- trigonal Pb6STe5 (P-3m1): r²SCAN a-axis lattice constant 4.554 Å, c lattice constant 22.30 Å
- monoclinic Zr2Ti3RuN6 (C2/m), C_N (site 1 of 2), dopant: C, 16.7%: r²SCAN a-axis lattice constant 5.345 Å, b 9.324 Å, c lattice constant 5.373 Å, avg. dopant–NN distance (6 neighbors) 2.151 Å, ΔV/V (per-atom volumes) 1.021 %
- trirutile nickel tantalate, Cr_Ni, dopant: Cr, 12.5%: r²SCAN a-axis lattice constant 4.724 Å, c lattice constant 9.087 Å, avg. dopant–NN distance (6 neighbors) 2.009 Å, ΔV/V (per-atom volumes) -0.107 %
- orthorhombic Sr3In2Sn2 (Immm): r²SCAN a-axis lattice constant 4.622 Å, b 5.009 Å, c lattice constant 20.66 Å, theoretical density 5.067 g/cm^3, average distance from each atom to its closest neighbor 3.120 Å, shortest interatomic distance 2.747 Å
- LiSrBi (Pnma): r²SCAN a-axis lattice constant 8.192 Å, b 4.912 Å, c lattice constant 8.661 Å
- TiMoSi3C5 (P3m1), V substituting for Mo, 1 in 4: r²SCAN a-axis lattice constant 3.135 Å, c lattice constant 13.31 Å, avg. dopant–NN distance (4 neighbors) 1.952 Å, ΔV/V (per-atom volumes) -0.632 %
- orthorhombic In5Al2PAs6 (Imm2): r²SCAN a-axis lattice constant 4.208 Å, b 4.208 Å, c lattice constant 41.71 Å
- trigonal PtBi2 (platinum dibismuthide) (P-3m1), Sb_Bi, dopant: Sb, 16.7%: r²SCAN a-axis lattice constant 4.146 Å, c lattice constant 5.465 Å, avg. dopant–NN distance (3 neighbors) 2.655 Å, ΔV/V (per-atom volumes) -1.296 %
- trigonal Nb2W2SeTe7 (P3m1), Sb_Te (site 6 of 7), 1/21 substitution: r2SCAN+rVV10 a-axis lattice constant 3.581 Å, c lattice constant 27.97 Å, avg. dopant–NN distance (3 neighbors) 2.880 Å, ΔV/V (per-atom volumes) -0.233 %
- monoclinic Mn3Ga2Al2 (C2/m): r²SCAN a-axis lattice constant 8.432 Å, b 3.726 Å, c lattice constant 6.300 Å, theoretical density 6.124 g/cm^3, average distance from each atom to its closest neighbor 2.610 Å, interaxial angle β in the conventional cell 101.0 deg
- Ni2AgIn2 (P-3m1): r²SCAN a-axis lattice constant 4.326 Å, c lattice constant 10.50 Å, theoretical density 8.878 g/cm^3, average distance from each atom to its closest neighbor 2.576 Å, shortest interatomic distance 2.532 Å
- monoclinic RbGaP (C2/m): r²SCAN a-axis lattice constant 10.65 Å, b 3.983 Å, c lattice constant 8.359 Å
- tetragonal La3ZnIn2 (P4/mmm): r²SCAN a-axis lattice constant 3.834 Å, c lattice constant 12.02 Å, theoretical density 6.687 g/cm^3, average distance from each atom to its closest neighbor 3.340 Å, shortest interatomic distance 3.246 Å
- CsCl-type ruthenium monosilicide (Pm-3m), Na_Si, 1/16 substitution: r²SCAN a-axis lattice constant 2.919 Å, avg. dopant–NN distance (8 neighbors) 2.630 Å, ΔV/V (per-atom volumes) 0.532 %
- ZnIn2SnAs4 (I-42m), Au substituting for Zn, 1 in 4: r²SCAN a-axis lattice constant 5.979 Å, c lattice constant 12.11 Å, avg. dopant–NN distance (4 neighbors) 2.527 Å, ΔV/V (per-atom volumes) 0.685 %
- 6R-TaS2 (R3m), Na substituting for Ta (site 2 of 2), 1 in 8: r2SCAN+rVV10 a-axis lattice constant 3.394 Å, c lattice constant 35.57 Å, avg. dopant–NN distance (6 neighbors) 2.628 Å, ΔV/V (per-atom volumes) 1.890 %
- LiVSe2 (R3m): r²SCAN a-axis lattice constant 3.419 Å, c lattice constant 20.10 Å
- monoclinic In7As5Sb2 (Cm), Ge_As (site 1 of 5), 1/15 substitution: r²SCAN a-axis lattice constant 7.630 Å, b 4.405 Å, c lattice constant 25.43 Å, avg. dopant–NN distance (4 neighbors) 2.629 Å, ΔV/V (per-atom volumes) -0.034 %
- rhombohedral Ta6Nb (R-3): r²SCAN a-axis lattice constant 12.36 Å, c lattice constant 2.864 Å
- full-Heusler MgPd2Sb, Sn_Sb, 1/8 substitution: r²SCAN a-axis lattice constant 6.484 Å, avg. dopant–NN distance (8 neighbors) 2.787 Å, ΔV/V (per-atom volumes) -0.239 %
- zinc-blende CdSe (F-43m), Te substituting for Cd, 12.5% Te: HSE a-axis lattice constant 6.207 Å, avg. dopant–NN distance (4 neighbors) 2.936 Å, ΔV/V (per-atom volumes) 3.022 %
- tetragonal Al3BN2P2 (P-4m2): r²SCAN a-axis lattice constant 3.322 Å, c lattice constant 9.336 Å
- tetragonal NiCu2Al (I4/mmm): r²SCAN a-axis lattice constant 3.516 Å, c lattice constant 7.538 Å, theoretical density 7.582 g/cm^3, average distance from each atom to its closest neighbor 2.486 Å, shortest interatomic distance 2.486 Å
- SiS2 (P21/c): r2SCAN+D3(BJ) a-axis lattice constant 6.192 Å, b 7.801 Å, c lattice constant 5.841 Å
- V2HfTa2C5 (R3m): r²SCAN a-axis lattice constant 3.110 Å, c lattice constant 37.65 Å
- tetragonal MgZn3Se4 (I-42m), Ag_Zn (site 1 of 2), 1/12 substitution: r²SCAN a-axis lattice constant 5.712 Å, c lattice constant 11.68 Å, avg. dopant–NN distance (4 neighbors) 2.601 Å, ΔV/V (per-atom volumes) 0.882 %
- orthorhombic Ca2MgPd2 (Immm): r²SCAN a-axis lattice constant 4.313 Å, b 5.905 Å, c lattice constant 8.914 Å, theoretical density 4.642 g/cm^3, average distance from each atom to its closest neighbor 2.839 Å, shortest interatomic distance 2.664 Å
- tetragonal V8Sn (I4/mmm): r²SCAN a-axis lattice constant 9.131 Å, c lattice constant 3.067 Å, theoretical density 6.835 g/cm^3, average distance from each atom to its closest neighbor 2.516 Å, shortest interatomic distance 2.397 Å
- cubic YIn7 (Fm-3m): r²SCAN a-axis lattice constant 9.366 Å
- rhombohedral HfTa3C3 (R3m), W_Ta (site 3 of 3), 1/12 substitution: r²SCAN a-axis lattice constant 3.146 Å, c lattice constant 30.82 Å, avg. dopant–NN distance (3 neighbors) 2.167 Å, ΔV/V (per-atom volumes) -0.756 %
- ramsdellite TiO2 (Pnma): GGA-PBEsol a-axis lattice constant 9.388 Å, b 2.945 Å, c lattice constant 4.898 Å; vs expt.: a = 9.459, b = 2.958, c = 4.902 Å (diffraction, on the paper's own axes)
- orthorhombic La3In5 (Cmcm), Ge_In (site 3 of 3), 1/20 substitution: r²SCAN a-axis lattice constant 10.46 Å, b 8.477 Å, c lattice constant 10.59 Å, avg. dopant–NN distance (10 neighbors) 3.302 Å, ΔV/V (per-atom volumes) -1.004 %